First-principles data

r²SCAN+D4 predicts that SbOBr [C2/m] has a volume of 24.5 Å3/atom.
PBE predicts that LiMgCuSi$_{2}$ [#160] has a volume of 16.4 Å3/atom.
r2SCAN predicts that LiOs$_{2}$Be$_{7}$Si$_{2}$ [#160] has a volume of 9.2 Å3/atom.
r²SCAN+rVV10 predicts that In$_{3}$AlTeSe$_{5}$ [#6] has a volume of 27.3 Å3/atom.
r2SCAN predicts that CsTa(BO₃)₂ [R3̄m] has a volume of 18.6 Å3/atom. Measurements on CsTa(BO3)2 (Pmn21) find a volume of 14.41 Å³/atom (diffraction).
r²SCAN+rVV10 gives KGeTaS$_{5}$ [#1] a volume of 24.1 Å3/atom.
HSE06 gives KMgCl3 [Pm-3m] a volume of 24.8 Å3/atom.
r²SCAN+rVV10 gives NbP$_{2}$H [#194] a volume of 13.7 Å3/atom.
r²SCAN+rVV10 gives Hg$_{3}$I [#43] a volume of 31.2 Å3/atom.
r2SCAN gives BaPt [#63] a volume of 29.6 Å3/atom. As measured, BaPt (P63/mmc) has a volume of 30.01 Å³/atom (293 K, diffraction).
r²SCAN+rVV10 gives KYCdTe3 [Cmcm] a volume of 33.8 Å3/atom.
r²SCAN+rVV10 gives BaHgGeSe$_{4}$ [#40] a volume of 29.9 Å3/atom. As measured, it has a volume of 29.65 Å³/atom (153 K, diffraction).
HSE06+D3 predicts that Sc$_{3}$AsSe$_{2}$Br$_{2}$ [#71] has a volume of 23.9 Å3/atom.
r2SCAN predicts that KYbIn$_{5}$ [#123] has a volume of 31.6 Å3/atom.
r2SCAN gives BiNi$_{3}$S$_{3}$ [#5] a volume of 17.5 Å3/atom.
HSE06+D3 predicts that Sn(NH$_{2}$)$_{2}$F$_{2}$ [#12] has a volume of 9.3 Å3/atom. In experiments on it, the volume is 9.46 Å³/atom (293 K, diffraction).
r2SCAN predicts that CaEr$_{4}$Sn$_{4}$Te$_{11}$ [#2] has a volume of 34.1 Å3/atom.
r²SCAN+rVV10 gives RaBaSb [#139] a volume of 44.7 Å3/atom.
r2SCAN gives LiTlO$_{2}$ [#166] a volume of 11.9 Å3/atom.
r2SCAN gives wurtzite-stannite Cu$_{2}$HgGeS$_{4}$ a volume of 19.9 Å3/atom. In the lab, Cu2HgGeS4 (I-42m) shows a volume of 19.84 Å³/atom (diffraction).
r2SCAN gives RbLa$_{2}$CuTe$_{4}$ [#63] a volume of 35.8 Å3/atom.
r2SCAN predicts that cubic double perovskite Ba$_{2}$ZnUO$_{6}$ has a volume of 14.8 Å3/atom.
r²SCAN+rVV10 gives K4OI2 [I4/mmm] a volume of 33.6 Å3/atom.
r²SCAN+rVV10 predicts that HfS$_{2}$ [#186] has a volume of 22.6 Å3/atom.